Calculated properties

Within DSH, tetragonal Li4WO5 (space group I4) is found to have a calculated smallest direct gap of 6.475 eV. Experimentally, Li4WO5 (P-1) has a band gap of 4.12 eV (powder, UV-Vis diffuse reflectance). Within rVV10, C3H6N8 (space group P-1) (at 2 GPa) (remark: doubtful: the cell isn't fully relaxed) is found to have a volume of 8 Å³/atom. Experimentally, C3H6N8 (P-1) at ambient pressure has a volume of 8.57 Å³/atom (150 K, diffraction). Within PET-OMat-S+D3(BJ) (machine-learned potential), rhombohedral NiNa2Mn2O6 (space group R3) (remark: without LO-TO splitting) is found to have a top optical phonon of 595 cm-1. YFe3Ni2 (space group P6/mmm) was studied in PET-OMat-S (machine-learned potential) (remark: without LO-TO splitting), where its top optical phonon equals 284 cm-1. Within MACE-MPA-0 (machine-learned potential), FeCo4Sn (space group C2/m) is found to have an energy of formation of 0.1 eV/atom. TaTiSi4 (space group P2/c) (+0.75% biaxial strain in the (100) plane) was studied in HSE06, where its volume equals 14 Å³/atom. Within PET-OMat-S (machine-learned potential), orthorhombic Ru2PdNi3GeSi2 (space group Amm2) (Amm2 ordered phase, 33% dissimilar pairs) is found to have a volume of 13 Å³/atom. Within r2SCANh, Mg2Sn2SbPAs2 (space group P1) is found to have a calculated smallest direct gap of 1.342 eV.